With DFT (PBE), we obtain for rock-salt ZrN in Fm-3m (+3% biaxial strain in the (001) plane, other dimensions held) a density of states within about 0.2 eV of the Fermi energy of 0.359 states/eV per atom, an average v_F of 9.483 10⁵ m/s, an E_strain of 38.09 meV atom⁻¹ and an average in-plane normal stress (+ tensile, − compressive) of 15.53 GPa.

Calculations on ordered Ba0.5Ca0.5CrO3 in P4/mmm (-3% biaxial strain parallel to (001)) with DFT (PBEsol) (remark: not the ground state; doubtful) yield a magnetic moment of 0.37 μB/atom.

Calculations on rosiaite-type lead metaantimonate with GLLB-SC yield a theoretical bandgap energy of 3.41 eV. As measured, it has a band gap of 3.54 eV (powder, UV-vis diffuse reflectance).

With DFT (PBEsol), we obtain for HfGe2SiO8 in Pm a V/N of 9.8 Å³ per atom.

With PET-OMat-S (machine-learned potential), we obtain for Fe3O4 in Fd-3m (+1.6% biaxial strain in the (110) plane) (remark: not the ground state) a V/N of 11.6 Å³ per atom. Experimentally, unstrained Fe3O4 (Fd-3m) has a volume of 10.58 Å³/atom (diffraction).

Calculations on ordered W0.5Mo0.5S2 in P-6m2 (+1.5% biaxial strain parallel to (0001)) with DFT-LDA yield an E_strain of 6.819 meV atom⁻¹ and an average in-plane normal stress (+ tensile, − compressive) of 4.364 GPa.

With revPBE, we obtain for rutile hafnium oxide (+3% strain applied along the [110] axis) a theoretical direct band gap of 4.042 eV. Measurements on unstrained HfO2 (phase not stated) find a smallest direct gap of 5.9 eV.

Calculations on Li6S2HBr in C2 with LAK yield a harmonic mean of the directional hole effective masses of 1.458 mₑ.

With HSE06@PBE, we obtain for GaAl2PAs2 in Imm2 a theoretical direct band gap of 2.344 eV.

With DFT (PBE), we obtain for Ba3HfTi2O9 in Pmm2 a V/N of 13.8 Å³ per atom.

Calculations on ordered Sc0.75In0.25N in P2/m with DFT (PBE) yield a V/N of 11.9 Å³ per atom.

With DFT-LDA, we obtain for SnCdSeTe in Pm (on the lattice of SnGeSeTe) a density of states within about 0.2 eV of the Fermi energy of 0.221 states/eV per atom.

With DFT (PBEsol), we obtain for Ge2ZrSnO6 in R3m a heat of formation of -1.97 eV/atom.

With DFT (PBEsol), we obtain for Li3PO4 in I4/mmm a lowest optical phonon frequency at Γ (imaginary shown as negative) of -522.0 cm⁻¹.

With PBE+rVV10L, we obtain for Na2InScF6 in Fm-3m a theoretical direct band gap of 2.312 eV.

With HSE06 hybrid DFT, we obtain for TaVO5 in Pmm2 (using the TaNbO5 cell parameters) a theoretical direct band gap of 2.205 eV.

Calculations on MnTi2SnO6 in R3 (+0.5% biaxial strain parallel to (0001)) with SevenNet-0 (machine-learned potential) yield a V/N of 12.2 Å³ per atom.

With DFT (PBE), we obtain for Na2PbZnBr6 in P4/mmm (at 1.5 GPa) a V/N of 34.1 Å³ per atom.

Calculations on tetragonal BiOBr in P4/nmm (+1.5% uniaxial strain along [100], other dimensions held) with MACE-MPA-0+D3(BJ) (machine-learned potential) yield an E_strain of 1.832 meV atom⁻¹ and a tension-positive uniaxial stress of 1.880 GPa.

Calculations on NaInCu2O4 in Amm2 with PBE+D3 yield a V/N of 12.1 Å³ per atom.

With r2SCAN meta-GGA, we obtain for Sc2Os2O7 in Fd-3m a V/N of 11.1 Å³ per atom.

With rigid-ion Morse (force field), we obtain for cubic SrSnO3 in Pm-3m a relative energy E_rel (reference: Pnma structure) of 4.66 meV atom⁻¹.

Calculations on ScAlP2 in P3m1 (at 2 GPa) with HSE06 hybrid DFT yield a theoretical direct band gap of 2.678 eV.

With WC, we obtain for hafnium indium carbide MAX phase a density of states within about 0.2 eV of the Fermi energy of 0.245 states/eV per atom.

With DFT (PBEsol), we obtain for bismuth tungstate in Cmce (uniaxially strained by +2% along [001], zero transverse strain) a harmonic mean of the directional hole effective masses of 1.901 mₑ, an E_strain of 4.309 meV atom⁻¹ and a tension-positive uniaxial stress of 5.533 GPa.

With rev-vdW-DF2, we obtain for ordered ReS0.5Te1.5 in P-3m1 a V/N of 22.7 Å³ per atom.

Calculations on VSn2S6 in P-3m1 (-1% strain applied along the [11-20] axis) with PBE+D3(BJ) yield a magnetic moment of 0.11 μB/atom.

Calculations on ordered KCl0.5I0.5 in R-3m with MACE-MPA-0 (machine-learned potential) yield a lowest optical phonon frequency at Γ (imaginary shown as negative) of 63.04 cm⁻¹.

Calculations on vanadium nitride in F-43m with PW91 (remark: without LO-TO splitting) yield a maximum zone-center phonon frequency (no LO-TO splitting) of 523 cm⁻¹.

With PBEsol+D3, we obtain for AuInAsBr in P3m1 a density of states within about 0.2 eV of the Fermi energy of 0.481 states/eV per atom and an average v_F of 3.511 10⁵ m/s.

With DFT (PBE), we obtain for MnFe4Ni11 in Cm (-1.2% biaxial strain parallel to (010)) a theoretical bandgap energy of 0.00 eV.

Calculations on NaBaTiBiO6 in F-43m (at 3 GPa) with DFT-LDA yield a theoretical bandgap energy of 1.14 eV.